At the r2SCAN+rVV10 level, the (110) surface of CaPtSb (space group F-43m) shows a vacuum work function of 3.30 eV.
At the r2SCAN meta-GGA level, the (100) surface of CsTl3Se2 (space group C2/m) shows a surface energy γ of 0.14 J/m2.
According to r2SCAN meta-GGA, a (100) slab of C1 Ti3 Zn3 (space group Fd-3m) has a surface energy γ of 2.27 J/m2.
According to r2SCAN meta-GGA, a neutral Zn vacancy in Ba2ZnS3 (space group Pnma) has a change in total supercell magnetisation on introducing a vacancy of 0.00 μB.
According to r2SCAN+rVV10, a (0001) slab of Hf6 N2 O1 (space group P-31m) has a vacuum work function of 4.52 eV.
At the r2SCAN meta-GGA level, a (110) slab of Ag1 Ca1 F4 (space group I4/mcm) (remark: may be polar) shows a surface energy γ of 0.70 J/m2.
At the r2SCAN meta-GGA level, Au as a dilute alloying solute in Co8 Ir1 (space group I4/mmm) shows a ΔH_sol(Au) of 0.69 eV, an enthalpy of dissolution per Au atom at saturation of 0.69 eV and an Au solute misfit volume ΔV of 1.7 Å^3.
According to r2SCAN+rVV10, a (0001) slab of Au1 Bi3 Se2 (space group P-3m1) has a surface energy γ of 0.16 J/m2.
At the r2SCAN meta-GGA level, Gd1 Ge1 Ir1 (space group Pnma) shows a root-mean-square band velocity at EF of 3.05 10⁵ m/s, a plasma frequency ωp along a of 2.16 eV, a plasma energy along the b direction of 2.08 eV and a plasma frequency for light polarized along c of 2.59 eV.
At the r2SCAN meta-GGA level, Al1 Pt1 Y1 (space group Pnma) shows a formation energy per atom of -1.24 eV atom⁻¹.
At the the study of adsorption in HSE06+D4 (starting from r2SCAN+rVV10's structures) level, the (001) surface of Cu2BeSnTe4 (space group I-42m) (slab: large) (remark: at this coverage) shows a ΔE_H* (HSE06+D4) of 0.96 eV.
At the DFT (PBEsol) level, ordered Hf0.25Ti0.75 (space group P63/mmc) shows a net spin moment of 0.00 μ_B/atom.
At the r2SCAN meta-GGA level, Au3 Ga2 Rb2 (space group P21/c) shows a density of 7.32 g/cm3, an energy relative to competing phases of 27 meV per atom, a crystal binding energy relative to isolated atoms of 2.81 eV atom⁻¹ and a DOS(EF) of 0.38 per eV per atom.
At the an optimally tuned hybrid (PBE-based, with a spin-orbit correction) level, Ge1 N4 Sn1 Zn2 (space group Pmn21) shows a calculated direct–fundamental bandgap difference (optimally tuned hybrid functional) of 0.00 eV.
According to r2SCAN meta-GGA, Fe4 Ga13 (space group C2/m) has a net spin moment of 0.00 μ_B/atom.
According to HSE06 hybrid DFT, Al1 Cu1 Hg2 Te4 (space group Pmn21) has a calculated Eg of 0.95 eV.
At the r2SCAN meta-GGA level, a (100) slab of B2 Ni5 (space group C2/c) (NSP calculation) shows a vacuum work function of 4.14 eV.
According to r2SCAN+U, Co2 Cu1 Li2 O6 (space group C2/m) has a largest local moment of 1.09 μB, a volume magnetization μ0M of 0.00 T and a ferromagnetic stabilization energy relative to the lowest competing magnetic order of -8 meV per magnetic atom.
According to r2SCAN+rVV10, a V_{Sb}^0 center in Sb1 Se3 Y1 (space group P21/m) has a change in total supercell magnetisation on introducing a vacancy of 0.00 μB.
As measured, La1 Zn11 (I41/amd) has a formation enthalpy of -256.8 kJ/mol, or -0.2218 eV/atom (powder, 298 K, solution calorimetry in liquid tin). According to r2SCAN meta-GGA, La1 Zn11 (space group I41/amd) has a formation energy per atom of -0.27 eV atom⁻¹.
At the DFT (PBEsol) level, a (221) slab of L12 ScPt3 (space group Pm-3m) shows a surface energy γ of 2.32 J/m2.
At the r2SCAN meta-GGA level, Sr6TaO8 (space group Fm-3m) shows a bulk elastic modulus of 88 GPa.
According to HSE06 hybrid DFT, K2TeS3 (space group P-3) has a calculated minimum direct band gap of 3.62 eV.
According to r2SCAN meta-GGA, Mo1 O6 Tm2 (space group C2/c) has a bulk elastic modulus of 139 GPa.